formula & space group & system & theory & result & expt. \\
\hline
SrCd$_2$Sb$_2$ & P-3m1 & temperature: 300 & r2SCAN+rVV10 & c-axis κ$_{lat}$ at 300 K from first-principles Boltzmann transport (r²SCAN) 1.95 W m⁻¹ K⁻¹ & thermal conductivity 2 W/(m K) (polycrystal, 300 K, less the electrons' part) \\
NaCl-type CaTe & - & - & HSE06 & net spin moment 0.00 Bohr magnetons per atom & - \\
Cu$_{24}$MgAl$_7$S$_{32}$ & Cm & - & r2SCAN & atomic volume 18.0 Å³/atom & - \\
TaNiGa & F-43m & element: Ni & r2SCAN, harmonic & r2SCAN rms vibrational amplitude of Ni per Cartesian direction at 298 K 0.059 Å & - \\
CuAlGeSiAs$_4$ & I-4 & - & HSE06 & calculated smallest direct band-gap energy E$_g$,dir 1.52 eV; ρ 4.70 g/cm³; ΔE vs. competing phases 1 meV/atom & - \\
AgSn$_2$Sb$_3$ & Cc & (13-3) facet & r2SCAN+rVV10 & surface energy per unit area 0.57 J/m^2 & - \\
Cu$_3$BSe$_4$ & I-42m & - & HSE06 & enthalpy of formation -0.19 eV atom⁻¹ & - \\
Rb$_2$WO$_3$(SeO$_3$) & Pnma & - & HSE06 & atomic volume 18.0 Å³/atom & - \\